First-principles data

compound; space group; system; functional; remark; calculated smallest direct gap [eV]; observed
SiO2; C2221; +4.5% uniaxial strain along [001]; HSE06; doubtful: the cell's symmetry or starting geometry may have kept it from a lower structure; 7.416; unstrained SiO2 (P42/mnm): optical gap 8.75 eV (single crystal, 290 K, optical absorption threshold)
ordered Cd0.5Zn0.5S; Pmc2_1; -; evGW@r²SCAN; -; 3.113; -
TaMg2N3; C2/m; -; optB88-vdW; -; 1.698; -
BeCsAs; P4/nmm; -; DD-RSH-CAM+SOC; -; 1.282; -